{"formula": "La3S4", "sg": "I-43d", "xc": "vdW-DF3-opt2", "volume [Å³/atom]": 23.3, "experiment": "volume = 23.76 Å³/atom (diffraction)"}
{"formula": "BiTeCl", "sg": "P63mc", "xc": "DFT-r2SCAN", "energy of formation [eV/atom]": -0.69, "experiment": "formation enthalpy = -165.2 kJ/mol (298 K, from decomposition vapour pressure data)"}
{"formula": "CdDyCsSe3", "sg": "Cmcm", "xc": "rVV10", "energy of formation [eV/atom]": -1.36}
{"formula": "α-AuTi", "xc": "SCAN", "energy of formation [eV/atom]": -0.62}